Computed values

Ni₂Mn₄Sr₃P₆ in I4/mmm | DFT-r2SCAN | max. atomic moment: 3.60 Bohr magnetons | μ_0M_s: 0.00 T | magnitude of the spin polarisation P at the Fermi energy: 0.0 % | ferromagnetic stabilization energy relative to the lowest competing magnetic order: -468 meV per magnetic atom
Co₂Mn₂O₈H₃ in Pm | r²SCAN+rVV10 | max. atomic moment: 3.18 Bohr magnetons | μ_0M_s: 0.00 T | ferromagnetic stabilization energy relative to the lowest competing magnetic order: -44 meV per magnetic atom
GaNiZr in P6₃/mmc | DFT-r2SCAN | max. atomic moment: 0.10 Bohr magnetons | μ_0M_s: 0.06 T | magnitude of the spin polarisation P at the Fermi energy: 34 % | ferromagnetic stabilization energy relative to the lowest competing magnetic order: 1 meV per magnetic atom
CrAu₂F₇ in C2/m | r²SCAN+U | max. atomic moment: 2.38 Bohr magnetons | μ_0M_s: 0.00 T | ferromagnetic stabilization energy relative to the lowest competing magnetic order: -32 meV per magnetic atom
RhRuEu₂Si₂ in P4̄m2 | DFT-PBE | max. atomic moment: 6.80 Bohr magnetons | μ_0M_s: 1.35 T | magnitude of the spin polarisation P at the Fermi energy: 49 % | ferromagnetic stabilization energy relative to the lowest competing magnetic order: 33 meV per magnetic atom
Mn₂RbP₂H in I4mm | DFT-r2SCAN | max. atomic moment: 3.71 Bohr magnetons | μ_0M_s: 0.00 T | ferromagnetic stabilization energy relative to the lowest competing magnetic order: -510 meV per magnetic atom
GaFe₃Lu₂ in P6₃/mmc | DFT-r2SCAN | max. atomic moment: 2.57 Bohr magnetons | μ_0M_s: 0.00 T | magnitude of the spin polarisation P at the Fermi energy: 0.0 % | ferromagnetic stabilization energy relative to the lowest competing magnetic order: -47 meV per magnetic atom
Bi₂AuNiMn₂ in P4̄m2 | DFT-r2SCAN | max. atomic moment: 4.24 Bohr magnetons | μ_0M_s: 0.83 T | magnitude of the spin polarisation P at the Fermi energy: 62 % | ferromagnetic stabilization energy relative to the lowest competing magnetic order: 92.6 meV per magnetic atom
Pt₃V in P6₃/mmc | DFT-PBE | max. atomic moment: 0.80 Bohr magnetons | μ_0M_s: 0.00 T | magnitude of the spin polarisation P at the Fermi energy: 0.0 % | ferromagnetic stabilization energy relative to the lowest competing magnetic order: -1 meV per magnetic atom [observed: Pt3V (Cu3Au type, Pm-3m): saturation moment per atom 0.0253 μB (atomically ordered); Pt3V (phase not stated): ordered moment 1 μB (for V, 1.7 K, atomically ordered)]
Ir₂Os₂CeB₄ in P4̄ | DFT-PBE | max. atomic moment: 0.45 Bohr magnetons | μ_0M_s: 0.03 T | magnitude of the spin polarisation P at the Fermi energy: 26 % | ferromagnetic stabilization energy relative to the lowest competing magnetic order: 1 meV per magnetic atom
MoKP₂Se₇ in C2 | DFT-r2SCAN | max. atomic moment: 2.02 Bohr magnetons | μ_0M_s: 0.00 T | ferromagnetic stabilization energy relative to the lowest competing magnetic order: -26 meV per magnetic atom
Fe2P in P-62m | DFT-r2SCAN | max. atomic moment: 2.46 Bohr magnetons | μ_0M_s: 1.11 T | magnitude of the spin polarisation P at the Fermi energy: 63 % [observed: ordered moment 1.7 μB (single crystal, for Fe, 77 K, polarized neutron diffraction at liquid-nitrogen temperature), saturation moment per atom 0.9567 μB (hexagonal Fe2P type, magnetisation)]
Sr4FeOSe4 in R-3m | DFT-r2SCAN | max. atomic moment: 2.83 Bohr magnetons | μ_0M_s: 0.00 T | ferromagnetic stabilization energy relative to the lowest competing magnetic order: -8 meV per magnetic atom
Sc₃Co₂F₁₅ in Amm2 | r²SCAN+U | max. atomic moment: 3.15 Bohr magnetons | μ_0M_s: 0.00 T | ferromagnetic stabilization energy relative to the lowest competing magnetic order: -95 meV per magnetic atom
BaThTi2O6 in Pmc21 | r²SCAN+U | max. atomic moment: 0.64 Bohr magnetons | μ_0M_s: 0.00 T | ferromagnetic stabilization energy relative to the lowest competing magnetic order: -21 meV per magnetic atom
EuAu in Pm-3m | DFT-PBE | max. atomic moment: 6.81 Bohr magnetons | μ_0M_s: 1.59 T | magnitude of the spin polarisation P at the Fermi energy: 38 % | ferromagnetic stabilization energy relative to the lowest competing magnetic order: 3 meV per magnetic atom
CrCo₃LiO₅ in C2 | r²SCAN+U | max. atomic moment: 2.60 Bohr magnetons | μ_0M_s: 1.13 T | ferromagnetic stabilization energy relative to the lowest competing magnetic order: -17 meV per magnetic atom
inverse trirutile Mn₂TeO₆ in P4₂/mnm | DFT-r2SCAN | max. atomic moment: 3.32 Bohr magnetons | μ_0M_s: 0.00 T | ferromagnetic stabilization energy relative to the lowest competing magnetic order: -38.9 meV per magnetic atom
CoRbO₂ in I4̄2d | DFT-r2SCAN | max. atomic moment: 2.54 Bohr magnetons | μ_0M_s: 0.00 T | ferromagnetic stabilization energy relative to the lowest competing magnetic order: -287 meV per magnetic atom
NiRhO₅As in C2/c | DFT-r2SCAN | max. atomic moment: 1.63 Bohr magnetons | μ_0M_s: 0.00 T | ferromagnetic stabilization energy relative to the lowest competing magnetic order: -16 meV per magnetic atom
V₃SeI₇ in P3m1 | r²SCAN+rVV10 | max. atomic moment: 1.91 Bohr magnetons | μ_0M_s: 0.21 T | ferromagnetic stabilization energy relative to the lowest competing magnetic order: 3 meV per magnetic atom
LaMnIn in Imma | DFT-r2SCAN | max. atomic moment: 4.25 Bohr magnetons | μ_0M_s: 0.00 T | magnitude of the spin polarisation P at the Fermi energy: 0.0 % | ferromagnetic stabilization energy relative to the lowest competing magnetic order: -46 meV per magnetic atom
Ag₂MgGd in Fm3̄m | r²SCAN+rVV10 (remark: the magnetic order is undecided) | max. atomic moment: 7.18 Bohr magnetons | μ_0M_s: 0.00 T | magnitude of the spin polarisation P at the Fermi energy: 0.0 % | ferromagnetic stabilization energy relative to the lowest competing magnetic order: -1 meV per magnetic atom
Fe₂Ca₇O₁₀ in R3̄m | r²SCAN+U+rVV10 | max. atomic moment: 3.69 Bohr magnetons | μ_0M_s: 0.00 T | ferromagnetic stabilization energy relative to the lowest competing magnetic order: -125 meV per magnetic atom